We ran DFT (r2SCAN) on N substituting for C (site 1 of 2) in Ti4C3Bi (P63/mmc) (4.17% N) and found that its lattice parameter a is 3.171 angstrom, its cell length c is 23.66 angstrom, its avg. dopant–NN distance (6 neighbors) is 2.169 angstrom and its per-atom volume change ΔV/V0 is -0.194 %.
When the (11-20) surface of TaMo2C (P63/mmc) (4.5 Å film) is calculated with HSE03 (remark: doubtful: it includes the strain energy of another functional's geometry), the E_surf is 3.0 J m-2.
When TiSr2O3F2 (P4/nmm) is measured, the band gap is 3.36 eV (powder, 295 K, diffuse reflectance). When TiSr2O3F2 (P4/nmm) is calculated with hybrid DFT (HSE06), the computed widest gap in the density of states around EF is 3.967 eV and the computed gap between the highest occupied and lowest unoccupied levels is 3.967 eV.
We ran hybrid DFT (HSE06) on V7SiAl4C4 (Aem2) (dopants on mutually distant sites) (remark: doubtful: it includes the strain energy of another functional's geometry) and found that its binding energy Eb of the defect pair (negative for attraction) is -0.035 eV.
We ran HISS on a film, in (11-20) orientation, of RhBaTeO6 (approximately 8 Å thick, indexed in the ordered unit cell, with Se on the outermost O sites) and found that its computed band gap Eg is 0.0 eV.
When Ta2V3Mo (R-3m) is calculated with rMS-RPBEl (remark: doubtful: the average over energy may be far from the value at the Fermi level itself, and can even change the other way), the DOS near EF (about ±0.4 eV) is 0.740 states/eV per atom.
We ran hybrid DFT (HSE06) on Fr_i⁰ in ZnFr2Se2 (Ibam) (calculated in a cell of 30 atoms) and found that its computed widest gap in the density of states around EF is 2.391 eV and its computed gap between the highest occupied and lowest unoccupied levels is 0.000 eV.
When CuAg3 (R-3m) is calculated with r2SCAN+SOC (remark: doubtful: it includes the strain energy of another functional's geometry), the ΔHf is 0.1 eV per atom.
When a (110)-oriented surface of AuPd2Ca3 (P4/mmm) (9.9 Å thin film) is calculated with SCAN+rVV10 (remark: doubtful), the DOS near EF (about ±0.2 eV) is 0.309 states/eV per atom.
We ran DFT-PBEsol on Sr substituting for Y in Y2ZrRh3 (P-3m1) (1 in 12) and found that its DOS near EF (about ±0.4 eV) is 0.596 states/eV per atom.
We ran DFT (r2SCAN) on InCo8 (I4/mmm) and found that its ΔHf is 0.1 eV per atom.
We ran DFT (LDA) on Zr4Mg5 (I4/mmm) (remark: doubtful: it includes the strain energy of another functional's geometry) and found that its ΔHf is 0.0 eV per atom.
When Fe_Au in AuNi4S8 (F-43m) (1 in every 4 substituted) is calculated with r2SCAN+rVV10, the energy of substitution is -1.2 eV.
When the (11-20) surface of Na4AgI5 (R-3m) (8.9 Å film) is calculated with DFT-PBEsol, the ionization potential (IP) is 5.3 eV.
We ran TPSS on Cs2CdPb (Cmcm) (remark: doubtful: it includes the strain energy of another functional's geometry) and found that its ΔHf is -0.1 eV per atom.
We ran MS0 on Pt_B⁰ in PdPt3LaB (P-31m) (36 atoms per supercell, pure elements as reference) (remark: doubtful: it includes the strain energy of another functional's geometry) and found that its formation energy is 2.4 eV.
We ran r2SCAN+rVV10 on a (001)-oriented surface of NiBa2O4 (I4/mmm) (6.4 Å thin film) and found that its E_surf is 0.5 J m-2.
We ran EAM (force field) on Al8Co7Ti (Fd-3m) (dopants on mutually distant sites) and found that its binding energy Eb of the defect pair (negative for attraction) is 0.100 eV.
We ran PET-OMat-S (machine-learned potential) on a (010)-oriented surface of Co3RbO6 (C2/m) (4.2 Å thin film) and found that its E_surf is 0.9 J m-2.
In experiments on undoped ZrSiO4 (phase not stated), the band gap is 6.5 eV. When Sb_Zr in reidite (ZrSiO4) (I41/a) (1 in every 4 substituted) is calculated with hybrid DFT (HSE06), the computed widest gap in the density of states around EF is 2.414 eV, the computed gap between the highest occupied and lowest unoccupied levels is 0.477 eV, the M_tot per cell is 1 μ_B and the largest atomic spin magnetic moment is 0.403 μ_B.
When a (100)-oriented surface of Pt3Nb (Pmmn) (4.6 Å thin film) is calculated with r2SCAN+SOC, the DOS near EF (about ±0.2 eV) is 0.804 states/eV per atom.
We ran r2SCANh on V_Cd⁰ in CdCs3Cl5 (I4/mcm) (calculated in a cell of 36 atoms) and found that its computed widest gap in the density of states around EF is 2.538 eV and its computed gap between the highest occupied and lowest unoccupied levels is 2.059 eV.
When W_Mo in D019 Co3Mo (P63/mmc) (1 in every 6 substituted) is calculated with HISS, the DOS near EF (about ±0.4 eV) is 0.400 states/eV per atom, the electron spin polarization in an energy window around EF is 13.40 %, the M_tot per cell is 35.41 μ_B and the largest atomic spin magnetic moment is 1.996 μ_B.
When Au substituting for Pd in SrPd4In (F-43m) (1 in 16) is calculated with DFT-PBEsol, the energy of substitution is -0.2 eV.